Computed values

At the r2SCAN level, Ca2TiO4 [#14] shows a volume of 12.4 Å³ per atom.
At the PBE level, ThAg2 [#191] shows a volume of 23.2 Å³ per atom. Experimentally, it has a volume of 22.65 Å³/atom (diffraction).
At the r2SCAN level, TiW2B4 [#51] shows a volume of 9.5 Å³ per atom.
At the r2SCAN level, D023 Pd3Tl shows a volume of 16.5 Å³ per atom.
According to r2SCAN, magnesium cyanamide (MgCN2) [#166] has a volume of 10.8 Å³ per atom.
At the r2SCAN level, Nd4Ni2PbSb3 [#160] shows a volume of 27.3 Å³ per atom.
According to vdW-DF-cx, BaHgI [P-3m1] (no spin) has a volume of 40.6 Å³ per atom.
According to r2SCAN, SrSnS3 [#62] has a volume of 23.0 Å³ per atom.